Calculated properties

formula; symmetry; measured; theory; cell volume per atom [Å^3/atom]
Ga4Nb2Ti; I4/mmm, tetragonal; -; DFT-r2SCAN; 16.6
Hf3Fe2Si4; C2/m, monoclinic; -; DFT-r2SCAN; 14.9
BeK4P2; R-3m, rhombohedral; volume 32.36 Å³/atom (diffraction); DFT-r2SCAN; 32.2
Al2MgSeS3; Cm, monoclinic; -; PET-OMat-S+D3(BJ) (machine-learned potential); 21.9
Al2MgGeN4; Amm2, orthorhombic; -; DFT (LDA); 10.9
Ag3RhSc2Mg2; I4/mmm, tetragonal; -; DFT (LDA); 17.0
BaMo3Te3; P63/m; -; DFT-r2SCAN; 26.5
In2Cd2AgNaS6; Pm, monoclinic; -; vdW-DF-C09; 25.5
LaMoN3; P21/m; -; DFT-r2SCAN; 16.9
NbTa3O10; Pm, monoclinic; -; DFT-r2SCAN; 17.3
La3RhC4; P-1; -; DFT-PBEsol; 17.2
TaNb3C2; Pmn21; -; DFT-r2SCAN; 14.0